cubic antiperovskite Ca3PbO, P = 3 GPa
functional: PBE
volume: 22.0 Å³/atom
measured: Ca3PbO (Pm-3m) at ambient pressure: volume 22.77 Å³/atom (diffraction)

LuTaCl8 (space group P2)
functional: PBEsol
calculated VBM–CBM gap: 1.75 eV

Pb2ZrTiO6 (PZT 50/50) (space group R3m)
functional: SevenNet-l3i5 (machine-learned potential)
volume: 14.0 Å³/atom

CdZnSSe (space group P3m1), biaxial ε_∥ = +2%, (0001) plane
functional: GW (G0W0 from PBE)
calculated VBM–CBM gap: 1.87 eV
measured: Cd0.5Zn0.5S0.5Se0.5 (wurtzite, P63mc): band gap 2.45 eV (film, 300 K, optical transmission)

Sn5S4Se (space group Immm)
functional: LDA
volume: 23.6 Å³/atom

SiGe (space group P21/m), biaxial ε_∥ = +2%, (001) plane
functional: GFN1-xTB (tight binding)
remark: without LO-TO splitting
highest optical phonon frequency at Γ: 402 cm⁻¹
measured: Si0.5Ge0.5 (diamond-type random alloy, Fd-3m): highest zone-centre phonon 490 cm⁻¹ (film, 300 K, Raman scattering)

WMoCo6 (space group P-6m2), +3% uniaxial strain along [11-20]
functional: r2SCAN+rVV10
magnetic moment per atom: 0.44 μB/atom

24R-silicon carbide
functional: PBE+D3(BJ)
calculated minimum direct band gap: 2.875 eV
measured: SiC (cubic, F-43m): smallest direct gap 6.0 eV (300 K)

BaPd2PSb (space group P4mm), biaxial ε_∥ = +2%, (001) plane
functional: MACE-MPA-0 (machine-learned potential)
volume: 23.7 Å³/atom

InTe (indium monotelluride), 2D sheet
functional: PET-OMat-S (machine-learned potential)
remark: without LO-TO splitting
highest optical phonon frequency at Γ: 193 cm⁻¹

C15 CaNi2 (space group Fd-3m), at 1.5 GPa
functional: AM05
N(E) within ~0.2 eV of E_F: 0.869 states/eV per atom

Sn3Ge (space group C2/m)
functional: PBEsol
formation enthalpy: 0.05 eV per atom

Pb3Zr2TiO9 (space group Cm), under uniaxial strain of +0.75% in the [001] direction
functional: PBE
energy difference ΔE with respect to the unstrained lattice: 0.314 meV atom⁻¹
σ (uniaxial, tension positive): 0.994 GPa

α-Sn (space group Fd-3m), -1.5% biaxial strain in the (001) plane
functional: r2SCAN
D_calc: 5.657 g cm⁻³
average nearest-neighbour interatomic distance: 2.829 Å
shortest Sn nearest-neighbour distance: 2.829 Å
d_max from Sn to its first coordination shell: 2.829 Å
out-of-plane strain normal to (001): 1.414 %
measured: unstrained Sn (α, Fd-3m): density 5.76 g/cm³ (293 K)

Li2Fe3TeO8 (space group P63mc), P = 3 GPa
functional: PBE
volume strain ε_V: -3.283 %

Ti8CN7 (space group Cmmm), biaxial ε_∥ = +1%, (001) plane
functional: r2SCAN
unit-cell parameter a: 6.070 Å
lattice constant b: 12.15 Å
cell parameter along the c axis: 4.232 Å
D_calc: 5.246 g cm⁻³
average nearest-neighbour interatomic distance: 2.116 Å
shortest C nearest-neighbour distance: 2.116 Å

pyrite-type CdS2
functional: HSE06@PBE
calculated VBM–CBM gap: 2.07 eV

alpha-gallium, under uniaxial strain of +2.4% in the [010] direction
functional: PBEsol
unit-cell parameter a: 4.467 Å
lattice constant b: 7.830 Å
cell parameter along the c axis: 4.501 Å
D_calc: 5.884 g cm⁻³
average nearest-neighbour interatomic distance: 2.525 Å
shortest Ga nearest-neighbour distance: 2.525 Å
measured: Ga (Cmce): a = 4.511, b = 7.645, c = 4.517 Å (diffraction, on the paper's own axes); unstrained Ga (Cmce): density 5.907 g/cm³ (at STP)

TiWAlC (space group P-6m2), ordered, space group P-6m2, 33% unlike pairs
functional: PET-MAD-S 1.6 (machine-learned potential)
volume: 13.4 Å³/atom

Zn4ZrP2Sb2 (space group P4/mmm)
functional: MACE-MPA-0 (machine-learned potential)
compression modulus: 72 GPa

Cd3SeTe2 (space group P-3m1)
functional: PBEsol
volume: 25.5 Å³/atom

InGaAlAs3 (space group Cm)
functional: HSE06@PBE
calculated VBM–CBM gap: 1.25 eV

MnFeCo4Ni2 (space group P3m1), biaxial ε_∥ = +1%, (0001) plane
functional: LDA
magnetic moment per atom: 1.00 μB/atom

NbWTaS6, 2D sheet
functional: PBE
electron work function: 5.77 eV

SnSi7C4Ge4 (space group P3m1), at 20 GPa
functional: r2SCAN
remark: doubtful: the cells may differ in a second way, such as a distortion that only some of them made, so their differences needn't come from the stated change
N(E) within ~0.4 eV of E_F: 0.245 states/eV per atom

PbGe5 (space group C2/m), under uniaxial strain of +1.5% in the [100] direction
functional: PBEsol
remark: doubtful
energy difference ΔE with respect to the unstrained lattice: 1.424 meV atom⁻¹

GdRu2Ge2 (space group I4/mmm), lattice parameters set to GdRu2Si2 values
functional: PBEsol
magnetic moment per atom: 1.42 μB/atom
measured: unstrained GdRu2Ge2 (I4/mmm): saturation moment per atom 1.4 μB (in a saturating field, 2 K, vibrating-sample magnetometry)

SnSe (space group Cmcm)
functional: rVV10
remark: without LO-TO splitting
highest optical phonon frequency at Γ: 155 cm⁻¹

Al4PAs3 (space group Pmm2), lattice parameters set to Ga4PAs3 values
functional: PBEsol
compression modulus: 80 GPa

AuCu3-type ScGa3
functional: LDA
remark: doubtful
Fermi velocity averaged over the Fermi surface: 6.873 10⁵ m/s

LiAlBr4 (lithium tetrabromoaluminate) (space group Cmmm)
functional: LDA
effective mass of electrons: 0.31 m0

Al3N2As (space group P3m1)
functional: SevenNet-0 (machine-learned potential)
G_Hill: 41.84 GPa
Young's modulus (Voigt–Reuss–Hill average): 112.5 GPa
elastic constant C11: 169.6 GPa
elastic constant C12: 68.74 GPa
elastic constant C13: 91.32 GPa
elastic constant C33: 293.8 GPa